At the HISS level, Cs3F2Cl (P-3m1) shows a computed minimum direct band gap of 6.940 eV.
According to r²SCAN, In4Cu (Pm-3m) has a computed energy gap of 0.00 eV.
According to GGA-PBEsol, NiO (P42/mmc) has a D(E) averaged from about 0.4 eV below to about 0.4 eV above E_F of 0.481 states/eV per atom, a Hill-averaged shear modulus G_H of 56.16 GPa, a VRH-averaged elastic modulus E of 154.7 GPa, a C11 of 301.8 GPa, a C12 of 104.3 GPa and a C13 of 178.2 GPa. Measurements on NiO (Fm-3m) find a shear modulus of 90.77 GPa (single crystal, 298 K) and a Young's modulus of 231.9 GPa (single crystal, 298 K).
At the revTPSS level, ordered CdS0.25Se0.75 (Pm) (biaxial ε_∥ = -1.6%, (001) plane) shows a computed minimum direct band gap of 0.850 eV.
At the Stillinger-Weber (force field) level, ordered Cd0.25Hg0.25Zn0.5Se (R3m) shows a min. optical phonon freq. at Γ (imag. as negative) of 38.46 cm⁻¹.
At the LDA level, Pt5Ru (Cmmm) shows a D(E) averaged from about 0.2 eV below to about 0.2 eV above E_F of 1.581 states/eV per atom.
According to r²SCAN, RbHgScF6 (P312) (+2.4% uniaxial strain along [11-20]) (remark: doubtful: two programs disagree under PBEsol) has a unit-cell edge length c of 5.686 Å.
According to GGA-PBEsol, Ba7CaO8 (P-6m2) has a directionally averaged hole effective mass (harmonic mean) of 0.918 m_0 and a frequency of the highest optical mode at Γ in the computed cell of 444.2 cm⁻¹.
According to PET-MAD-S 1.6 (machine-learned potential), ordered In0.25Al0.75As0.75P0.25 (Pm) has a min. optical phonon freq. at Γ (imag. as negative) of 56.66 cm⁻¹.
At the r²SCAN level, ordered Mg0.5Cd0.5S0.25Se0.75 (P3m1) (biaxial ε_∥ = +2%, (11-20) plane) shows a total (electronic + ionic) dielectric constant of 8.2.
At the r²SCAN level, CuLiNaPS4 (I-4) (biaxial ε_∥ = +0.8%, (001) plane) shows a strain component in the direction normal to (001) of -1.491 %.
At the r2SCAN+D3(BJ) level, BSe (R-3m) (biaxial ε_∥ = -1%, (0001) plane) shows a strain energy per atom of 3.043 meV atom⁻¹ and a mean in-plane stress (negative in compression) of -3.027 GPa.
At the rVV10 level, SnZr2S3Se3 (P3m1) shows an E_form of -1.13 eV atom⁻¹.
At the PET-OMAD-S (machine-learned potential) level, BaGe2Te3 (P-3m1) shows a Hill-averaged shear modulus G_H of 23.94 GPa, a VRH-averaged elastic modulus E of 60.06 GPa, a C11 of 68.05 GPa, a C12 of 14.89 GPa, a C13 of 35.09 GPa and a C33 of 64.78 GPa.
According to GGA-PBEsol, AuWSe4 (P2/m) has a transverse sound velocity v_t of the polycrystalline aggregate of 1.655 km s⁻¹ and a Θ_D (elastic) of 193.2 K.
At the r²SCAN level, MgZr2ScN (P4/mmm) (biaxial ε_∥ = +2.4%, (001) plane) shows a D(E) averaged from about 0.2 eV below to about 0.2 eV above E_F of 0.483 states/eV per atom, a strain energy per atom of 17.38 meV atom⁻¹ and a mean in-plane stress (negative in compression) of 5.967 GPa.